Simulation summary

When Fe$_8$Ge$_3$O$_{16}$ (Cm) is calculated with r²SCAN+U, the volume is 11 Å³/atom.
When V2BO4 (F-43m) is calculated with DFT (PBE), the magnetic moment is 0.1 μB/atom.
We ran DFT (r2SCAN) on KTcAuH$_9$ (Imm2) and found that its Bader charge of H is -0.20 e.
When Cs$_2$PbHgF$_6$ (R-3) is calculated with r²SCAN+rVV10, the formation energy is -2.5 eV/atom.
As measured, FeCl3 (R-3) has a volume of 23.12 Å³/atom (diffraction). We ran r²SCAN+rVV10 on FeCl$_3$ (R-3c) and found that its volume is 21 Å³/atom.
We ran DFT (r2SCAN) on BaHgBiF (P4/nmm) and found that its density is 8.73 g/cm³, its energy above competing phases is 49 meV/atom, its cohesive energy is 3.24 eV/atom and its states at Fermi level is 0.16 per eV per atom.
We ran DFT (PBE) on K$_4$PdSn$_4$ (C2/c) and found that its formation energy is -0.4 eV/atom.
We ran DFT (PBE) on LiCa$_2$P (P6$_3$/mmc) and found that its magnetic moment is 0.0 μB/atom.
When WMn$_2$B$_2$ (Pmc2$_1$) is calculated with DFT (r2SCAN), the formation energy is -0.4 eV/atom.
We ran r²SCAN+rVV10 on RaHfF$_6$ (R-3) and found that its density is 7.09 g/cm³, its energy above competing phases is -42 meV/atom and its cohesive energy is 5.90 eV/atom.
When Na$_2$CaCdSb$_2$ (Pmc2$_1$) is calculated with r²SCAN+rVV10, the magnetic moment is 0.0 μB/atom.
We ran DD-r²SCANH with spin-orbit coupling on Pb$_2$HgCl$_6$ (P-1) and found that its calculated band gap is 4.4 eV.
As measured, CdAl2S4 (I-4) has a band gap of 4.2 eV (tetragonal, approximate) and a density of 3.06 g/cm³ (thiogallate). When defect chalcopyrite CdAl2S4 (I-4) is calculated with HSEsol, the calculated least direct gap is 3.98 eV, the density is 3.14 g/cm³ and the energy above competing phases is 22 meV/atom.
When Na$_3$YbF$_6$ (P2$_1$/c) is calculated with DFT (r2SCAN), the largest atomic moment is 0.96 μB, the magnetisation is 0.08 T and the lead of parallel spins over the best other order is 0.0 meV per magnetic atom.
When LiAlSn2P4 (I-4) is calculated with r²SCANh, the calculated band gap is 2.0 eV.
We ran DFT (PBE) on Tm5Re2O12 (C2/m) and found that its density is 9.61 g/cm³ and its energy above competing phases is -25 meV/atom.